compound  symmetry  case  functional  remark  mean atomic volume [A^3/atom]  experiment
BeMg3SeTe3  Cm  -  PBEsol  -  28.4  -
AlVO<sub>4</sub>  F-43m  +1% (001) biaxial strain  MS2  -  21.3  -
Ga<sub>3</sub>AlAs<sub>3</sub>Bi  R3m  -  PET-MAD-S 1.6 (machine-learned potential)  -  25.0  -
Rh<sub>2</sub>SbAsSe<sub>2</sub>  P2<sub>1</sub>  -  PBEsol  -  18.5  -
1T-HfS2  P-3m1  +0.5% biaxial strain in the (0001) plane  r²SCAN+D3(BJ)  -  22.4  -
GaAlN2  P4/nmm  at 4 GPa  rVV10  -  9.1  -
Mg<sub>2</sub>ScAl<sub>3</sub>O<sub>8</sub>  Cm  -  HSE06  -  9.1  -
CaLaPdAu  F-43m  -  revTPSS  -  23.7  -
Ti<sub>3</sub>Ga  Pm-3m  -  HSE06  -  16.1  Ti3Ga (P63/mmc): volume = 16.54 Å³/atom (diffraction)
Cd3HgMn2Te6  P3m1  -  r²SCAN  not the ground state  34.2  -
ScRhNiCu  F-43m  -  BLYP  -  14.8  -
Ca2Rh  I4/mmm  -  r²SCAN  -  27.0  -
KNaIn<sub>2</sub>I<sub>3</sub>Br  Pm  -  HSE06  -  41.0  -
Ga2O3  R3m  -1% biaxial strain in the (0001) plane  PBEsol  -  10.1  unstrained Ga2O3 (C2/m): volume = 10.44 Å³/atom (273 K, diffraction)
ZnGa<sub>2</sub>Se<sub>3</sub>S  Cm  -  PBEsol  -  22.6  -
beta-MgAgSb  -  +2.25% (100) biaxial strain  r²SCAN  -  22.8  unstrained MgAgSb (I-4c2): volume = 22.27 Å³/atom (diffraction)